[LDA] PbGe (space group F-43m, cubic), under biaxial strain of +1.5% in the (110) plane: computed band gap = 0.00 eV
[PBE+D3(BJ)] ordered W0.5Mo0.5Se2 (space group C2/m, monoclinic) (remark: doubtful): mean electron effective mass = 0.50 m_e
[r2SCAN] W3TiSi5 (space group Cm, monoclinic): formation energy = -0.25 eV/atom
[PBE] Ga2AlN2As (space group P3m1), +3.6% uniaxial strain along [11-20]: density of states within about 0.2 eV of the Fermi level = 0.119 states/eV per atom, energy relative to the unstrained cell = 7.039 meV/atom, uniaxial stress, positive in tension = 4.670 GPa
[PBEsol] Hf2PtNiSi4 (space group Pm, monoclinic): density of states within about 0.2 eV of the Fermi level = 0.332 states/eV per atom
[r²SCAN+rVV10] Hf2SSe3 (space group P3m1), +2% biaxial strain in the (0001) plane: volume = 25.2 Å³/atom
[LDA] ordered In0.5Al0.5YN2 (space group P3m1, trigonal): mean electron effective mass = 0.18 m_e
[HSE06] In3AsSb2 (space group Imm2, orthorhombic), -1.5% [100] uniaxial strain (remark: doubtful: the step to a band edge, which was taken from another method's bands, may not hold here): computed band gap = 0.00 eV
[PBE] NbMo3 (space group Pm-3m, cubic): density = 9.491 g/cm³, mean distance to the nearest neighbour = 2.866 Å, lattice constant a = 4.054 Å, mean distance from the Mo site to its 12 nearest neighbours = 2.866 Å
[SevenNet-l3i5 (machine-learned potential)] Hf2TaMoSi4 (space group Pmm2) (remark: doubtful: it relaxed to a cell whose proportions differ from the given one's by over 8%): formation energy = -0.41 eV/atom
[r2SCAN] Cd6SSe5 (space group P3m1): volume = 28.3 Å³/atom
[PBE0@PBE] orthorhombic ZnGeN2 (space group Pna2_1, orthorhombic): computed smallest direct gap = 3.606 eV; vs experiment: band gap 3.4 eV (direct)
[PBE+rVV10L] HfMoN2 (space group Pmmn, orthorhombic) (remark: doubtful: it includes the strain energy of another functional's geometry): formation energy = -1.15 eV/atom
[PBEsol] Zn2SeTe (space group R3m) (remark: without LO-TO splitting): highest zone-center phonon frequency = 212 cm-1
[PBEsol] TaSi3C4 (space group Pm, monoclinic), P = 3 GPa: density of states within about 0.2 eV of the Fermi level = 0.308 states/eV per atom
[MACE-MPA-0 (machine-learned potential)] ordered Si0.5Ge0.5 (space group Ama2, orthorhombic), shear strain of +1.5% between the [001] and [010] directions: energy relative to the unstrained cell = 0.885 meV/atom, shear stress = 0.870 GPa
[PBE] SrSc2NbO6 (space group R32, rhombohedral): formation energy = -2.89 eV/atom
[PBEsol] BaNbMnSb2 (space group I-4m2, tetragonal): density of states within about 0.2 eV of the Fermi level = 0.572 states/eV per atom, spin polarisation near the Fermi level = -29.37 %, largest spin moment on one atom = 3.007 μB
[r2SCAN] Sn2CSi5 (space group P-42m, tetragonal): bulk modulus = 88 GPa
[rev-vdW-DF2] HfTa5C6 (space group C2/m, monoclinic), shear strain of +0.75% between the [010] and [001] directions: density of states within about 0.4 eV of the Fermi level = 0.298 states/eV per atom
[PBEsol] NbMnB4 (space group Pmmm, orthorhombic): density of states within about 0.4 eV of the Fermi level = 0.391 states/eV per atom, largest spin moment on one atom = 1.901 μB
[r2SCAN] Hf2TiCN2 (space group Imm2, orthorhombic), under biaxial strain of +0.75% in the (001) plane: density of states within about 0.2 eV of the Fermi level = 0.310 states/eV per atom, energy relative to the unstrained cell = 2.166 meV/atom, mean in-plane stress, positive in tension = 4.363 GPa
[PBE] Zr3Co2Ga6 (space group Pmmn, orthorhombic): net magnetic moment = 0.00 μB/atom
[r2SCAN] Ti4Pt3NiGe4 (space group R3m, rhombohedral), under biaxial strain of +1.5% in the (0001) plane: hole mass (harmonic mean over directions) = 0.661 m_e, energy relative to the unstrained cell = 6.869 meV/atom, mean in-plane stress, positive in tension = 4.431 GPa
[PBE] Na4B2O5 (space group C2/c, monoclinic), under biaxial strain of -1% in the (100) plane: volume = 11.7 Å³/atom; vs experiment: unstrained Na4B2O5 (C2/c): volume 11.42 Å³/atom (diffraction)
[PBEsol] ordered Ba0.5Ca0.5HfO3 (space group Amm2, orthorhombic) (remark: doubtful: two programs disagree under PBEsol): formation energy = -3.36 eV/atom
[PBE] GaAlNAs (space group Pmm2, orthorhombic), shear strain of +1.8% between the [001] and [100] directions: computed band gap = 0.00 eV
[RPBE] stannite Cu2CdSiTe4 (remark: doubtful: it includes the strain energy of another functional's geometry): formation energy = -0.09 eV/atom
[PBEsol] PdCoSi2 (space group Pmn21): volume = 13.0 Å³/atom
[PBEsol] Mg4ZnCdO6 (space group Pm, monoclinic): mean electron effective mass = 0.28 m_e
[SevenNet-l3i5 (machine-learned potential)] CuGaS2 (space group R-3m, rhombohedral), under biaxial strain of +3% in the (0001) plane: energy relative to the unstrained cell = 12.63 meV/atom, mean in-plane stress, positive in tension = 4.085 GPa
[PBEsol] ordered Hf0.25Zr0.5Ti0.25Si2 (space group Amm2, orthorhombic): density of states within about 0.4 eV of the Fermi level = 0.273 states/eV per atom